Calculated properties

At the DFT (PBE) level, Ba<sub>2</sub>CuTe<sub>3</sub> in P-6, hexagonal (at 6 GPa) shows a volume of 36.6 Å³ per atom.
At the rev-vdW-DF2 level, Pb<sub>4</sub>As<sub>2</sub>S<sub>5</sub>Te<sub>2</sub> in R-3m, rhombohedral shows a volume of 26.1 Å³ per atom.
According to DFT (PBEsol), GeSi<sub>5</sub>C<sub>5</sub>Sn in R3, rhombohedral (-1% biaxial strain in the (0001) plane) has a volume of 12.6 Å³ per atom.
Measurements on unstrained LaTaO4 (Cmc21) find a volume of 13.70 Å³/atom (diffraction). According to r2SCAN+rVV10, LaTaO4 in P2/c (+1% uniaxial strain along [001]) has a volume of 13.7 Å³ per atom.
At the MACE-MPA-0 (machine-learned potential) level, TaWN2 in Imm2 shows a volume of 10.4 Å³ per atom.
According to DFT-LDA, Pt<sub>2</sub>Pd<sub>2</sub>GeSi<sub>3</sub> in Pm, monoclinic has a volume of 14.8 Å³ per atom.
As measured, MgI2 (P-3m1) has a volume of 34.18 Å³/atom (150 K, diffraction). At the r2SCAN+D3(BJ) level, CdI2-type MgI<sub>2</sub> shows a volume of 34.4 Å³ per atom.
According to DFT (PBEsol), MgCd5Se3Te3 in P3m1 (+1% uniaxial strain along [0001]) has a volume of 31.1 Å³ per atom.
According to DFT (PBE), Au6STeCl2 in C2 has a volume of 23.9 Å³ per atom.
In experiments on GeSe (Pnma), the volume is 22.57 Å³/atom (diffraction). According to PW91, rocksalt GeSe in Fm-3m, cubic has a volume of 22.7 Å³ per atom.
When YAlO3 (P63/mmc) is measured, the volume is 12.34 Å³/atom (diffraction). At the DFT (r2SCAN) level, orthorhombic YAlO<sub>3</sub> shows a volume of 10.2 Å³ per atom.
In the lab, PdAs2 (Pa-3) shows a volume of 17.87 Å³/atom (diffraction). According to PET-OMAD-S (machine-learned potential), PdAs<sub>2</sub> in Pa-3, cubic has a volume of 17.9 Å³ per atom.